Calculated properties

rev-vdW-DF2 run on AlHSSi2 (P3m1, no. 156) finished: calculated smallest direct gap = 1.372 eV
PBEsol0 run on Be2Zn3CdSe2Te4 (C2), -2% uniaxial strain along [100] finished: calculated smallest direct gap = 2.621 eV
HSE06 run on KTaF6 (R-3) finished: calculated smallest direct gap = 8.691 eV
GW (G0W0 from r2SCAN) run on Cs2Li4PSb (Pmm2, no. 25) finished: calculated smallest direct gap = 1.730 eV
evGW0@r2SCAN run on CGe2Si5 (I-42m, no. 121), [110], [001] shear strain component = +0.75% finished: calculated smallest direct gap = 0.910 eV
vdW-DF2 run on BMg3N3 (P63/m, no. 176) finished: calculated smallest direct gap = 2.887 eV
HSE06 run on CdMg2Te4Zn (Cm, no. 8), -0.75% uniaxial deformation along [010] finished: calculated smallest direct gap = 2.298 eV
GW (G0W0 from PBEsol) run on As2H2O6Ti (P-3, no. 147), cell parameters taken from TiAs2O6F2 finished: calculated smallest direct gap = 5.305 eV
HISS run on rutile O2Sn (P42/mnm, no. 136), (110) biaxial strain, ε = +1.2% finished: calculated smallest direct gap = 3.747 eV [experimental value: unstrained O2Sn (P42/mnm): band gap = 3.6 eV (300 K, optical)]
r²SCAN run on BiSeTe (C2/m, no. 12) finished: calculated smallest direct gap = 0.418 eV
N12-SX run on Al3P2As (P3m1), at 3 GPa finished: calculated smallest direct gap = 3.382 eV
r²SCAN run on BaO3 (Aea2, no. 41) finished: calculated smallest direct gap = 2.911 eV
CAM-B3LYP run on B2PSb (R3m, no. 160), at 8 gigapascals finished: calculated smallest direct gap = 5.321 eV
CAM-B3LYP run on CsFH (C2/m, no. 12), -1.5% uniaxial deformation along [100] finished: calculated smallest direct gap = 10.35 eV
LDA run on CaO6V2 (C2/m, no. 12), under uniaxial strain of +1% in the [001] direction, other dimensions fixed finished: calculated smallest direct gap = 2.742 eV
HSE06 run on Al3As2Ga2Sb3 (Imm2, no. 44) finished: calculated smallest direct gap = 1.354 eV, directional harmonic mean hole mass ⟨1/m_h*⟩⁻¹ = 0.264 mₑ
HSE06 run on Ba2LuO6P (Fm-3m, no. 225), cell parameters taken from Ba2LuSbO6 finished: calculated smallest direct gap = 4.405 eV
TASK run on AlBP2 (P3m1, no. 156), +1% uniaxial deformation along [11-20] finished: calculated smallest direct gap = 1.870 eV
HISS+SOC run on BiCa2Rb2Sb (P4mm, no. 99), +1.5% uniaxial deformation along [100] finished: calculated smallest direct gap = 1.579 eV
DSH run on CsLi2O4RbZn2 (C222, no. 21), under uniaxial strain of +2% in the [001] direction, other dimensions fixed finished: calculated smallest direct gap = 5.724 eV
vdW-DF2 run on CdMg2Se3 (Immm, no. 71) finished: calculated smallest direct gap = 0.627 eV
r²SCAN run on BeCd4SeTe4 (R3m, no. 160) finished: calculated smallest direct gap = 1.016 eV
B3LYP run on tetradymite (Bi2STe2) (R-3m, no. 166) finished: calculated smallest direct gap = 1.154 eV [experimental value: band gap = 0.22 eV (polycrystal, from the Seebeck coefficient against temperature)]
HISS run on Gd2S3-type O3Sc2 finished: calculated smallest direct gap = 4.871 eV [experimental value: O3Sc2 (Ia-3): band gap = 6.0 eV (approximate)]
r2SCAN+D3(BJ) run on In2GaAl2P5 (I-4m2), +1.5% shear strain between [110] and [001] finished: calculated smallest direct gap = 1.832 eV
HSE06 run on Ge2BiInTe5 (Cm) finished: calculated smallest direct gap = 0.880 eV, directional harmonic mean hole mass ⟨1/m_h*⟩⁻¹ = 0.198 mₑ
LAK run on baddeleyite-type O2Ti (P21/c, no. 14) finished: calculated smallest direct gap = 2.764 eV [experimental value: O2Ti (anatase, I41/amd): smallest direct gap = 3.98 eV (experiment quoted from earlier work)]
HSE06 run on BInLi2S4 (I-4, no. 82) finished: calculated smallest direct gap = 4.145 eV
r2SCAN+D3(BJ)+SOC run on Y3GaO6 (Cmc21) finished: calculated smallest direct gap = 4.584 eV [experimental value: band gap = 5.49 eV (powder, UV-visible absorption)]
HSE06 run on Al3AsGaSb3 (P3m1, no. 156), -1.2% uniaxial deformation along [0001] finished: calculated smallest direct gap = 0.265 eV, ΔE vs. the undeformed cell = 1.508 meV/atom, σ_uniaxial (tensile > 0) = -1.440 GPa
PBEsol+D3(BJ) run on LuCdPO (R-3m) finished: calculated smallest direct gap = 0.465 eV
HSE06 run on Cu2Ga2SSe3 (C2, no. 5), at 2 gigapascals finished: calculated smallest direct gap = 1.665 eV [experimental value: CuGaS0.5Se1.5 (alloy, I-42d) at ambient pressure: optical gap = 1.67 eV (absorption)]